Simulation summary

Calculations on Pd3Se2 (R32) with r2SCAN (remark: metallic, and in good metals electrons carry most of the heat) yield a κ_e (Wiedemann–Franz, 300 K) of 28 W/(m·K), a K/G of 2.96, a P-wave velocity V_P of 4.12 km/s, a transverse speed of sound of 1.99 km/s, an average elastic wave velocity v_m of 2.23 km/s, a Debye temperature θ_D of 249 K and an amorphous limit of the lattice thermal conductivity of 0.63 W/(m·K).

With r2SCAN, we obtain for the Mg-Ir-Ga compound MgIr2Ga (Fm-3m, no. 225) (remark: metallic, and in good metals electrons carry most of the heat) a κ_e (Wiedemann–Franz, 300 K) of 260 W/(m·K), a K/G of 1.91, a P-wave velocity V_P of 5.01 km/s, a transverse speed of sound of 2.78 km/s, an average elastic wave velocity v_m of 3.10 km/s, a Debye temperature θ_D of 382 K and an amorphous limit of the lattice thermal conductivity of 1.0 W/(m·K).

Calculations on the scandium zirconium nitride ScZr2N3 (P-3m1, no. 164) with r2SCAN (remark: metallic, and in good metals electrons carry most of the heat) yield a κ_e (Wiedemann–Franz, 300 K) of 42 W/(m·K), a K/G of 1.46, a P-wave velocity V_P of 8.64 km/s, a transverse speed of sound of 5.17 km/s, an average elastic wave velocity v_m of 5.72 km/s, a Debye temperature θ_D of 748 K and an amorphous limit of the lattice thermal conductivity of 2.0 W/(m·K).

Calculations on the cobalt aluminum silicide CoAlSi (F-43m, no. 216) with r2SCAN (remark: metallic, and in good metals electrons carry most of the heat) yield a κ_e (Wiedemann–Franz, 300 K) of 41 W/(m·K), a K/G of 2.59, a P-wave velocity V_P of 7.19 km/s, a transverse speed of sound of 3.63 km/s, an average elastic wave velocity v_m of 4.07 km/s, a Debye temperature θ_D of 509 K and an amorphous limit of the lattice thermal conductivity of 1.4 W/(m·K).

Calculations on LiMgPdSn (F-43m) with r2SCAN (remark: metallic, and in good metals electrons carry most of the heat) yield a κ_e (Wiedemann–Franz, 300 K) of 89 W/(m·K), a K/G of 2.03, a P-wave velocity V_P of 4.66 km/s, a transverse speed of sound of 2.54 km/s, an average elastic wave velocity v_m of 2.83 km/s, a Debye temperature θ_D of 329 K and an amorphous limit of the lattice thermal conductivity of 0.82 W/(m·K).

Calculations on the Sr-Mg-Cu-Ga compound SrMgCu2Ga2 (P-3m1, no. 164) with r2SCAN (remark: metallic, and in good metals electrons carry most of the heat) yield a κ_e (Wiedemann–Franz, 300 K) of 63 W/(m·K), a K/G of 1.58, a P-wave velocity V_P of 4.67 km/s, a transverse speed of sound of 2.73 km/s, an average elastic wave velocity v_m of 3.03 km/s, a Debye temperature θ_D of 335 K and an amorphous limit of the lattice thermal conductivity of 0.78 W/(m·K).

As measured, FeNi (alloy, Fm-3m) has a Debye temperature of 419 K (from elastic constants, from low-temperature single-crystal elastic constants). With r2SCAN, we obtain for L10 FeNi (remark: metallic, and in good metals electrons carry most of the heat) a Wiedemann–Franz estimate of the electron thermal conductivity in PBEsol at room temperature of 270 W/(m·K), a K/G of 2.35, a P-wave velocity V_P of 6.00 km/s, a transverse speed of sound of 3.13 km/s, an average elastic wave velocity v_m of 3.50 km/s, a Debye temperature θ_D of 466 K and an amorphous limit of the lattice thermal conductivity of 1.4 W/(m·K).

Calculations on the Rh-Pd-Ga compound Rh2PdGa3 (P4/mmm, no. 123) with r2SCAN (remark: metallic, and in good metals electrons carry most of the heat) yield a Wiedemann–Franz estimate of the electron thermal conductivity in PBEsol at room temperature of 28 W/(m·K), a K/G of 3.67, a P-wave velocity V_P of 4.95 km/s, a transverse speed of sound of 2.22 km/s, an average elastic wave velocity v_m of 2.50 km/s, a Debye temperature θ_D of 310 K and an amorphous limit of the lattice thermal conductivity of 0.90 W/(m·K).

Experimentally, YTe3 (Cmcm) has a Debye temperature of 183.8 K (single crystal, calorimetric, relaxation calorimetry). Calculations on the yttrium telluride YTe3 (Cmcm, no. 63) with r²SCAN+rVV10 (remark: metallic, and in good metals electrons carry most of the heat) yield an electron thermal conductivity at room temperature via the Wiedemann–Franz relation (PBEsol including spin–orbit interaction) of 41 W/(m·K), a K/G of 1.87, a P-wave velocity V_P of 3.48 km/s, a transverse speed of sound of 1.94 km/s, an average elastic wave velocity v_m of 2.16 km/s, a Debye temperature θ_D of 207 K and an amorphous limit of the lattice thermal conductivity of 0.42 W/(m·K).

Calculations on the La-Ni-Zn compound La12Ni6Zn (Im-3, no. 204) with r2SCAN (remark: metallic, and in good metals electrons carry most of the heat) yield a κ_e (Wiedemann–Franz, 300 K) of 2.6 W/(m·K), a K/G of 2.89, a P-wave velocity V_P of 2.90 km/s, a transverse speed of sound of 1.41 km/s, an average elastic wave velocity v_m of 1.59 km/s, a Debye temperature θ_D of 156 K and an amorphous limit of the lattice thermal conductivity of 0.35 W/(m·K).

Calculations on RhCu2Al3 (P-3m1) with r2SCAN (remark: metallic, and in good metals electrons carry most of the heat) yield a κ_e (Wiedemann–Franz, 300 K) of 93 W/(m·K), a K/G of 2.21, a P-wave velocity V_P of 6.26 km/s, a transverse speed of sound of 3.32 km/s, an average elastic wave velocity v_m of 3.71 km/s, a Debye temperature θ_D of 470 K and an amorphous limit of the lattice thermal conductivity of 1.3 W/(m·K).

Calculations on the Mn-Sn compound MnSn2 (I4/mcm, no. 140) with r2SCAN (remark: metallic, and in good metals electrons carry most of the heat) yield a Wiedemann–Franz estimate of the electron thermal conductivity in PBEsol at room temperature of 13 W/(m·K), a K/G of 1.37, a P-wave velocity V_P of 3.79 km/s, a transverse speed of sound of 2.31 km/s, an average elastic wave velocity v_m of 2.55 km/s, a Debye temperature θ_D of 275 K and an amorphous limit of the lattice thermal conductivity of 0.61 W/(m·K).

Calculations on the niobium vanadium silicide Nb2VSi2 (P4/mbm, no. 127) with r2SCAN (remark: metallic, and in good metals electrons carry most of the heat) yield a κ_e (Wiedemann–Franz, 300 K) of 15 W/(m·K), a K/G of 1.48, a P-wave velocity V_P of 7.55 km/s, a transverse speed of sound of 4.50 km/s, an average elastic wave velocity v_m of 4.98 km/s, a Debye temperature θ_D of 601 K and an amorphous limit of the lattice thermal conductivity of 1.5 W/(m·K).

With r2SCAN, we obtain for the scandium germanide ScGe (Cmcm, no. 63) (remark: metallic, and in good metals electrons carry most of the heat) a κ_e (Wiedemann–Franz, 300 K) of 34 W/(m·K), a K/G of 1.53, a P-wave velocity V_P of 5.97 km/s, a transverse speed of sound of 3.53 km/s, an average elastic wave velocity v_m of 3.91 km/s, a Debye temperature θ_D of 436 K and an amorphous limit of the lattice thermal conductivity of 1.0 W/(m·K).

With r2SCAN, we obtain for Ir2Cu (P-3m1) (remark: metallic, and in good metals electrons carry most of the heat) a κ_e (Wiedemann–Franz, 300 K) of 120 W/(m·K), a K/G of 2.00, a P-wave velocity V_P of 5.14 km/s, a transverse speed of sound of 2.82 km/s, an average elastic wave velocity v_m of 3.14 km/s, a Debye temperature θ_D of 393 K and an amorphous limit of the lattice thermal conductivity of 1.1 W/(m·K).

With r2SCAN, we obtain for YCu4Al2 (I4/mmm) (remark: metallic, and in good metals electrons carry most of the heat) a κ_e (Wiedemann–Franz, 300 K) of 49 W/(m·K), a K/G of 2.02, a P-wave velocity V_P of 5.58 km/s, a transverse speed of sound of 3.05 km/s, an average elastic wave velocity v_m of 3.40 km/s, a Debye temperature θ_D of 413 K and an amorphous limit of the lattice thermal conductivity of 1.1 W/(m·K).

Calculations on C14 Nb2Co3Si with r2SCAN (remark: metallic, and in good metals electrons carry most of the heat) yield a Wiedemann–Franz estimate of the electron thermal conductivity in PBEsol at room temperature of 6.9 W/(m·K), a K/G of 1.75, a P-wave velocity V_P of 6.58 km/s, a transverse speed of sound of 3.75 km/s, an average elastic wave velocity v_m of 4.16 km/s, a Debye temperature θ_D of 533 K and an amorphous limit of the lattice thermal conductivity of 1.4 W/(m·K).

Calculations on BaNiGe (Pnma) with r2SCAN (remark: metallic, and in good metals electrons carry most of the heat) yield a κ_e (Wiedemann–Franz, 300 K) of 5.7 W/(m·K), a K/G of 2.11, a P-wave velocity V_P of 3.58 km/s, a transverse speed of sound of 1.93 km/s, an average elastic wave velocity v_m of 2.15 km/s, a Debye temperature θ_D of 219 K and an amorphous limit of the lattice thermal conductivity of 0.48 W/(m·K).

With r2SCAN, we obtain for the nickel indium nitride Ni6In2N (Fm-3m, no. 225) (remark: metallic, and in good metals electrons carry most of the heat) a κ_e (Wiedemann–Franz, 300 K) of 53 W/(m·K), a K/G of 3.16, a P-wave velocity V_P of 5.20 km/s, a transverse speed of sound of 2.45 km/s, an average elastic wave velocity v_m of 2.76 km/s, a Debye temperature θ_D of 361 K and an amorphous limit of the lattice thermal conductivity of 1.1 W/(m·K).

With r2SCAN, we obtain for the Sc-Pd-Cu compound Sc3Pd2Cu (P4/mmm, no. 123) (remark: metallic, and in good metals electrons carry most of the heat) a κ_e (Wiedemann–Franz, 300 K) of 47 W/(m·K), a K/G of 2.55, a P-wave velocity V_P of 5.13 km/s, a transverse speed of sound of 2.60 km/s, an average elastic wave velocity v_m of 2.92 km/s, a Debye temperature θ_D of 334 K and an amorphous limit of the lattice thermal conductivity of 0.85 W/(m·K).

With r2SCAN, we obtain for Nb2BC (Cmcm, no. 63) (remark: metallic, and in good metals electrons carry most of the heat) a Wiedemann–Franz estimate of the electron thermal conductivity in PBEsol at room temperature of 31 W/(m·K), a K/G of 1.60, a P-wave velocity V_P of 8.16 km/s, a transverse speed of sound of 4.76 km/s, an average elastic wave velocity v_m of 5.28 km/s, a Debye temperature θ_D of 697 K and an amorphous limit of the lattice thermal conductivity of 1.9 W/(m·K).

With r2SCAN, we obtain for ZrGe2 (Cmcm) (remark: metallic, and in good metals electrons carry most of the heat) a κ_e (Wiedemann–Franz, 300 K) of 27 W/(m·K), a K/G of 1.49, a P-wave velocity V_P of 5.56 km/s, a transverse speed of sound of 3.31 km/s, an average elastic wave velocity v_m of 3.67 km/s, a Debye temperature θ_D of 415 K and an amorphous limit of the lattice thermal conductivity of 0.98 W/(m·K).

Calculations on the La-Mg-In compound La3MgIn2 (P-3m1, no. 164) with r2SCAN (remark: metallic, and in good metals electrons carry most of the heat) yield a κ_e (Wiedemann–Franz, 300 K) of 5.3 W/(m·K), a K/G of 2.05, a P-wave velocity V_P of 3.54 km/s, a transverse speed of sound of 1.93 km/s, an average elastic wave velocity v_m of 2.15 km/s, a Debye temperature θ_D of 203 K and an amorphous limit of the lattice thermal conductivity of 0.42 W/(m·K).

With r2SCAN, we obtain for the Ta-Ni-Rh-Ir compound TaNiRhIr (Pmmm, no. 47) (remark: metallic, and in good metals electrons carry most of the heat) a κ_e (Wiedemann–Franz, 300 K) of 35 W/(m·K), a K/G of 1.91, a P-wave velocity V_P of 5.50 km/s, a transverse speed of sound of 3.06 km/s, an average elastic wave velocity v_m of 3.40 km/s, a Debye temperature θ_D of 422 K and an amorphous limit of the lattice thermal conductivity of 1.1 W/(m·K).